Simulation summary

r²SCAN+D4 gives HfNCl (No. 129) a calculated least direct gap of 2.78 eV. Experimentally, HfNCl (R-3m) has a smallest direct gap of 4.0 eV (powder, optical spectroscopy).
GGA-PBEsol gives Ca₂TiS₄ (No. 65) a density of 2.62 g/cm³.